| formula | space group | experiment | method | formation enthalpy [eV/atom] |
|---|---|---|---|---|
| hexagonal Co6PtRh | P-6m2 | - | r²SCAN | 0.0 |
| tetragonal Mn2Si2Zr | I4/mmm | - | PBE | -0.6 |
| triclinic sodium ferrate(IV) (Na4FeO4) | P-1 | - | PBE | -1.5 |
| monoclinic potassium dititanate (K2Ti2O5) | C2/m | - | r2SCAN+rVV10 | -2.9 |
| YWO4Cl | C2/m | - | r²SCAN | -2.8 |
| triclinic caesium niobate (CsNbO3) | P-1 | - | r²SCAN | -2.7 |
| monoclinic Li4O4Ru | C2/m | - | r²SCAN | -1.8 |
| AgAuF5 | P-1 | - | r²SCAN | -1.3 |
| cubic GdMg3 | Pm-3m | - | r²SCAN | -0.1 |
| monoclinic KLaS4Si | P2_1 | - | r2SCAN+rVV10 | -1.7 |
| tetragonal CdFeS2 | I-42d | - | r2SCAN+rVV10 | -0.6 |
| tetragonal Tc2Ti3 | I4/mmm | - | PBEsol | -0.4 |
| monoclinic B2IrLaOs | C2/c | - | r²SCAN | -0.7 |
| orthorhombic tin(II) chloride phosphate (Sn2(PO4)Cl) | Ama2 | - | r²SCAN | -1.8 |
| triclinic Cl4N2O6S6 | P-1 | - | r2SCAN+D4 | -0.5 |
| SrPbU2O8 | R-3m | - | r2SCAN+rVV10 | -3.1 |
| orthorhombic rubidium niobate (RbNbO3) | Cmcm | - | r²SCAN | -2.7 |
| rhombohedral BiCsF6Rb2 | R3 | - | r²SCAN | -2.8 |
| cubic Ba4Mo3O13 | I-43m | - | PBE | -2.5 |
| monoclinic Mn3O5 | P2/c | - | r2SCAN+U | -1.9 |
| orthorhombic CaMn2P4Sr | Amm2 | - | r²SCAN | -0.9 |
| hexagonal AuPb2RhTh2 | P6_3mc | - | r²SCAN | -0.7 |
| tetragonal hafnium(IV) fluoride (HfF4) | P4/nbm | HfF4 (monoclinic, C2/c): formation enthalpy = -461.4 kcal/mol (298 K) | r2SCAN+rVV10 | -4.0 |
| cubic Be2MnPt | Fm-3m | - | r²SCAN | -0.6 |
| hexagonal AlBe3C2 | P6_3/mmc | - | r²SCAN | -0.2 |
| monoclinic europium diiodide | - | formation enthalpy = -574.6 kJ/mol (298 K, Knudsen effusion) | PBE | -1.6 |
| cubic Ge2H2O3 | Fd-3m | - | r2SCAN+D4 | -1.1 |
| cubic cesium hexachloroniobate(V) (CsNbCl6) | F-43m | - | r2SCAN+rVV10 | -1.8 |
| orthorhombic FeK3MnS4 | P2_12_12_1 | - | r2SCAN+rVV10 | -1.3 |
| orthorhombic S3ScTb | Cmcm | - | r²SCAN | -2.3 |
| tetragonal O8Si2Sr2V | P4bm | - | r2SCAN+U | -3.1 |
| NaRhGeO4 | P21/m | - | r²SCAN | -1.6 |